formula  space group  case  theory  remark  result  expt.
monoclinic Ga<sub>5</sub>AlN<sub>5</sub>As  No. 8  As<sub>Ga</sub>[0] (site 5 of 5), 36-atom cell  DFT-r2SCAN  -  density of states within about 0.4 eV of the Fermi level 0.039 states/eV per atom  -
KInS  Cmcm  (001) surface, 12.0 Å film  HISS  -  computed smallest direct gap 1.470 eV  -
CuBC4N4  P-43m  -  DFT-HSE06  -  computed band gap 4.81 eV  -
tetragonal Cd<sub>2</sub>ZnSeTe<sub>2</sub>  No. 119  (100) slab, 6.6 Å film  DFT-r2SCAN  -  surface energy 0.33 J/m²  -
tetragonal ZrNi<sub>2</sub>Ge<sub>3</sub>  No. 139  Bi<sub>Ge</sub> (5-fold site), 1 in 12  DFT-PBEsol  -  substitution energy 1.96 eV  -
La3NOS2  C2/m  (110) surface, 7.8 Å film  DFT-PBEsol  -  electron affinity 1.80 eV  -
LaAlGeO5  C2/c, no. 15  neutral vacancy on the Ge sublattice, calculated in a cell of 48 atoms  DFT-r2SCAN  -  mean outward shift of the defect site's first shell of neighbours 0.527 Å; largest shift of a host atom 0.807 Å  -
tetragonal BaIr<sub>2</sub>Sn<sub>2</sub>  No. 139  (100) slab, 8.9 Å film  optB88-vdW  -  density of states within about 0.2 eV of the Fermi level 0.535 states/eV per atom  -
orthorhombic MoSnS<sub>4</sub>  No. 59  -  DFT-PBEsol  -  density of states within about 0.4 eV of the Fermi level 0.433 states/eV per atom  -
orthorhombic LaIrZn  No. 62  -  DFT-PBEsol  -  lowest optical phonon at the zone centre (negative if imaginary) 52.86 cm⁻¹  -
tetragonal Nb<sub>3</sub>VRu<sub>4</sub>  No. 123  Vac<sub>Nb</sub>[0] (12-fold site), 32-atom cell  DFT-PBEsol  -  density of states within about 0.4 eV of the Fermi level 0.933 states/eV per atom  -
triclinic Mg<sub>4</sub>Zn<sub>2</sub>CoNiF<sub>16</sub>  No. 2  -  SevenNet-0 (machine-learned potential)  -  shear modulus (Hill average) 36.08 GPa; Young's modulus (Hill average) 94.81 GPa; highest zone-centre vibration of the computed cell 464.1 cm⁻¹; energy of mixing from Mg2ZnCoF8 and Mg2ZnNiF8 in the P-1 structure -0.817 meV/atom; Poisson's ratio (Hill average) 0.314; longitudinal speed of sound in a polycrystal 5.875 km/s  -
trigonal CrHfAs<sub>2</sub>  No. 164  Sc<sub>Hf</sub>, 1 in 8  DFT-r2SCAN  -  lattice constant a 3.718 Å; lattice constant c 6.192 Å; mean distance from the doped site to its 8 nearest neighbours 2.823 Å; change in volume per atom 0.232 %  -
ScCoP  Pnma  -  vdW-DF-cx  -  computed band gap 0.00 eV  -
monoclinic ordered CsRbTe<sub>0.5</sub>S<sub>0.5</sub>Se<sub>2</sub>  No. 8  -  MACE-MPA-0 (machine-learned potential)  -  bulk modulus 11 GPa  -
hexagonal V<sub>2</sub>Ir<sub>3</sub>Pt<sub>3</sub>  No. 187  -  DFT-r2SCAN  -  lattice constant a 5.486 Å; lattice constant c 4.366 Å  -
Y2O2BrI  P4mm  -  MACE-MPA-0+D3(BJ) (machine-learned potential)  doubtful: it relaxed to a cell whose proportions differ from the given one's by over 8%  volume 20.8 Å³ per atom  -
AuSnSbTe3  P21/m  (010) surface, 6.4 Å film  HISS  -  ionization energy 5.17 eV  -
tetragonal MgSnN<sub>2</sub>  No. 122  (110) slab, 6.8 Å film  DFT-PBEsol  -  electron affinity 4.39 eV  -
orthorhombic La<sub>5</sub>Si<sub>2</sub>Te  No. 69  -  DFT-HSE06  -  density of states within about 0.4 eV of the Fermi level 0.992 states/eV per atom  -
Ta6S11Br  P31m  close pair  HSE06+D3(BJ)  -  density of states within about 0.4 eV of the Fermi level 0.451 states/eV per atom  -
monoclinic SrWGaO<sub>5</sub>  No. 15  (110) slab, 10.3 Å film  DFT-HSE06  -  computed band gap 0.00 eV  -
monoclinic BiSeI  No. 11  -  PET-OMat-S+D3(BJ) (machine-learned potential)  without LO-TO splitting  highest zone-center phonon 176 cm⁻¹  BiSeI (Pnma): highest zone-centre phonon 181 cm⁻¹ (film, Raman)
trigonal ordered Hf<sub>0.5</sub>Zr<sub>0.5</sub>S<sub>1.75</sub>Se<sub>0.25</sub>  No. 156  P<sub>S</sub> (site 1 of 7), 1 in 28  DFT (LDA)  doubtful: it includes the strain energy of another functional's geometry  substitution energy 2.58 eV  -